First-principles data

| crystal | symmetry | system | theory | remark | average volume per atom [Å3/atom] | experiment |
|---|---|---|---|---|---|---|
| anatase TiO2 | #141 | (001) biaxial strain, ε = -2% | DFT (PBEsol) | - | 11 | unstrained TiO2 (I41/amd): volume = 11.36 Å³/atom (diffraction) |
| tetragonal K3Cd2Cl7 | #139 | (100) biaxial strain, ε = -0.75% | DFT (PBE) | - | 30 | - |
| CaZnCd2F8 | Immm | - | DFT (PBEsol) | - | 14 | - |
| trigonal Co2PdPtNi2 | #156 | -0.8% [0001] uniaxial strain | EAM (force field) | - | 12 | - |
| orthorhombic Nb2Ti2CN3 | #65 | -1.5% [001] uniaxial strain | PET-OMat-S (machine-learned potential) | - | 10 | - |
| rhombohedral Ga4As3Sb | #160 | (0001) biaxial strain, ε = -2.4% | r2SCAN meta-GGA | - | 23 | - |
| orthorhombic HfF2I2 | #65 | external pressure of 1.5 GPa | PBE+D3(BJ) | - | 29 | - |
| orthorhombic Ba4BiSb | #63 | - | DFT (PBEsol) | - | 44 | - |
| cubic SiO2 | #198 | - | rigid-ion Morse (force field) | - | 14 | volume = 15.29 Å³/atom (diffraction) |
| wurtzite CdS | #186 | - | DFT-LDA | - | 24 | volume = 25.12 Å³/atom (diffraction) |
| orthorhombic MnFe2CoB2 | #35 | - | DFT (PBEsol) | - | 9 | - |
| trigonal WSnSe4 | #156 | - | optB88-vdW | - | 25 | - |
| hexagonal GdZnTl | #194 | (0001) biaxial strain, ε = +0.8% | SevenNet-0 (machine-learned potential) | - | 24 | - |
| Ge3Si | C2/m | -0.8% biaxial strain in the (100) plane | PET-OMAD-S (machine-learned potential) | - | 22 | - |
| rhombohedral Zr2Rh4AlPb | #166 | - | PET-OMAD-S (machine-learned potential) | - | 16 | - |
| orthorhombic Nb2O5 | #65 | - | DFT (PBEsol) | - | 14 | Nb2O5 (C2/c): volume = 11.91 Å³/atom (diffraction) |
| La2MoN2O2 | P-6m2 | - | SevenNet-0 (machine-learned potential) | doubtful: it relaxed to a cell whose proportions differ from the given one's by over 8% | 17 | - |
| orthorhombic SnGe | #44 | (001) biaxial strain, ε = -0.5% | GFN1-xTB (tight binding) | - | 28 | - |
| hexagonal SnO2 | #182 | - | DFT (PBE) | - | 25 | SnO2 (P42/mnm): volume = 11.92 Å³/atom (diffraction) |
| WC-type NbN | P-6m2 | - | DFT (PBEsol) | - | 11 | volume = 10.44 Å³/atom (diffraction) |
| Al2Au | I4/mcm | +1.5% biaxial strain in the (110) plane | EAM (force field) | - | 19 | unstrained Al2Au (Fm-3m): volume = 18.00 Å³/atom (diffraction) |
| rhombohedral MnO | #166 | (0001) biaxial strain, ε = -1% | PET-OMat-S (machine-learned potential) | - | 11 | unstrained MnO (Fm-3m): volume = 10.99 Å³/atom (diffraction) |
| BaSr2Ti3O9 | P4/mmm | - | DFT (PBEsol) | - | 12 | - |
| Ge4SSe7 | C2 | - | r2SCAN meta-GGA | - | 28 | - |
| GaAs | - | - | DFT (PBEsol) | - | 23 | volume = 22.59 Å³/atom (diffraction) |
| monoclinic RuNiGeSi | #6 | - | MACE-MPA-0 (machine-learned potential) | - | 14 | - |
| tetragonal Sr2TiVO6 | #123 | - | r2SCAN meta-GGA | - | 12 | - |
| monoclinic Ni4SiGe3 | #6 | - | DFT (PBE) | - | 13 | - |
| orthorhombic Ba4RuCoO8 | #65 | - | PBE+U | - | 16 | - |
| trigonal SnSiGe2 | #156 | - | DFT-LDA | - | 25 | - |
| D019 Ti3Ga | - | - | DFT (PBEsol) | - | 16 | volume = 16.54 Å³/atom (diffraction) |
| zinc-blende AlAs | F-43m | - | r2SCAN meta-GGA | - | 23 | volume = 22.67 Å³/atom (diffraction) |